Computed values

* Nb3N5 [Cmcm]: revPBE volume per atom 13 Å³/atom
* bromargyrite (AgBr), biaxially strained by -0.5% in the (111) plane: DFT (r2SCAN) volume per atom 24 Å³/atom [expt.: unstrained AgBr (Fm-3m): volume = 24.07 Å³/atom (diffraction)]
* ordered Hf0.5Zr0.5 [P-6m2], at a pressure of 4.5 GPa: DFT (PBE) volume per atom 22 Å³/atom
* Pb6OS5 [C2/m]: DFT (PBE) volume per atom 25 Å³/atom
* La5LuO9 [Cm]: DFT (r2SCAN) volume per atom 16 Å³/atom
* PtNiGeSi [P2_1/m], uniaxial strain ∥ [010]: +1.5%: PET-MAD-S 1.6 (machine-learned potential) volume per atom 14 Å³/atom
* face-centered cubic Mo: DFT (PBE) volume per atom 16 Å³/atom [expt.: Mo (Im-3m): volume = 15.59 Å³/atom (diffraction)]
* Mg2CdZn3O6 [P3m1], biaxially strained by +1% in the (11-20) plane: DFT (PBE) volume per atom 11 Å³/atom
* CoNi2Si6 [Immm]: DFT-LDA volume per atom 13 Å³/atom
* Ti3Nb2C2N3 [R3m]: MACE-MPA-0 (machine-learned potential) volume per atom 10 Å³/atom
* TaW [Cmmm], uniaxial strain ∥ [001]: -0.75%: DFT (PBEsol) volume per atom 16 Å³/atom
* TaMoRu3Co3 [P4mm]: DFT (PBEsol) volume per atom 13 Å³/atom
* BaSr2O3 [P-3m1], uniaxial strain ∥ [0001]: -3%: DFT (PBEsol) volume per atom 18 Å³/atom
* PbMgSe2 [P-6m2]: DFT-LDA volume per atom 32 Å³/atom
* HfSn [R-3m]: MACE-MPA-0 (machine-learned potential) volume per atom 23 Å³/atom [expt.: HfSn (P213): volume = 21.88 Å³/atom (diffraction)]
* zinc-blende GaAs [F-43m], +1.2% biaxial strain in the (110) plane: DFT-LDA volume per atom 23 Å³/atom [expt.: unstrained GaAs (F-43m): volume = 22.59 Å³/atom (diffraction)]
* rhombohedral GaLaO3 [R-3c], +2.4% biaxial strain in the (0001) plane: DFT (PBE) volume per atom 13 Å³/atom [expt.: unstrained GaLaO3 (R-3c): volume = 11.91 Å³/atom (diffraction)]
* HfAg5Sn2 [Pmm2], biaxially strained by -1% in the (100) plane: DFT (PBEsol) volume per atom 19 Å³/atom
* Mg4SeTe3 [P-4m2], -0.75% biaxial strain in the (100) plane: MACE-MPA-0 (machine-learned potential) volume per atom 32 Å³/atom
* Al7As4Sb3 [R3m], -0.5% biaxial strain in the (0001) plane: DFT (PBE) volume per atom 26 Å³/atom
* NbAlB4 [Pmmm], biaxially strained by +1.2% in the (100) plane: PET-MAD-S 1.6 (machine-learned potential) volume per atom 9 Å³/atom
* Ag3AlO3 [R32]: SevenNet-0 (machine-learned potential) volume per atom 15 Å³/atom
* TiSn3S4Se4 [P3m1], uniaxial strain ∥ [0001]: -2%: PBE+D3(BJ) volume per atom 23 Å³/atom
* Eu5AgSn3 [P63/mcm]: PBE+U volume per atom 34 Å³/atom
* Ti2SiO6 [C2], -1% uniaxial strain along [001]: DFT (PBE) volume per atom 17 Å³/atom
* Cd2AsH [P4/mmm]: DFT (PBE) volume per atom 19 Å³/atom
* Pb2TiSnO6 [I4/m], +0.5% biaxial strain in the (110) plane: DFT-LDA volume per atom 12 Å³/atom
* 2H delafossite CuAlO2, at a pressure of 15 GPa: SevenNet-0 (machine-learned potential) volume per atom 9 Å³/atom [expt.: CuAlO2 (P63/mmc) at ambient pressure: volume = 9.99 Å³/atom (diffraction)]
* Li2CdSn [Fm-3m]: revPBE volume per atom 20 Å³/atom
* CaF2-type CoSi2: DFT (PBEsol) volume per atom 13 Å³/atom [expt.: volume = 12.87 Å³/atom (diffraction)]
* WMoTe4 [P-6m2]: PBE+D3(BJ) volume per atom 24 Å³/atom
* TiCrB [P-62m]: PET-OMat-S (machine-learned potential) volume per atom 11 Å³/atom